[PBE] KTiOTe in Pmm2, -2% biaxial strain in the (010) plane: mean density of states in a window of roughly ±0.2 eV centred on E_F = 0.652 states/eV per atom, ⟨v_F⟩ = 1.941 10⁵ m/s, spin polarisation in the vicinity of the Fermi level = 79.76 %, largest local magnetic moment (spin contribution) = 0.924 μ_B, energy relative to the unstrained structure = 5.070 meV atom⁻¹, mean in-plane stress σ_∥ (positive = tensile) = -1.470 GPa
[PBEsol] cubic CsGeBr3 in Pm-3m, #221: atomic volume = 33 Å^3/atom
[PBEsol+D3(BJ)] Ga5AlN6 in R3, #146, -1% uniaxial strain along [0001]: hole effective mass m_h* harmonically averaged over directions = 0.524 m_0
[PBE+D3(BJ)] InVTe3 in P3m1, #156, -1% biaxial strain in the (0001) plane: mean density of states in a window of roughly ±0.2 eV centred on E_F = 0.641 states/eV per atom, spin polarisation in the vicinity of the Fermi level = 93.96 %, largest local magnetic moment (spin contribution) = 1.951 μ_B, energy relative to the unstrained structure = 1.585 meV atom⁻¹, mean in-plane stress σ_∥ (positive = tensile) = -0.775 GPa
[PBEsol] cubic perovskite PbTiO3, at 8 GPa: atomic volume = 12 Å^3/atom [measured: PbTiO3 (P4mm) at ambient pressure: volume = 12.67 Å³/atom (158 K, diffraction)]
[PBEsol] GaAlP2 in P-4m2, -2.4% biaxial strain in the (100) plane: unit-cell edge length c = 5.319 Å, crystallographic density D_x = 3.354 g/cm^3, mean nearest-neighbor separation = 2.326 Å, minimum first-shell distance around Ga = 2.325 Å, largest Ga–ligand distance in the first coordination shell = 2.349 Å, lattice strain perpendicular to the (100) planes = 1.609 %
[LAK] 3C-SiC (remark: doubtful: it includes the strain energy of another functional's geometry): energy relative to the Cm phase = -715.2 meV atom⁻¹
[rVV10] InB2N3 in Fmm2: atomic volume = 11 Å^3/atom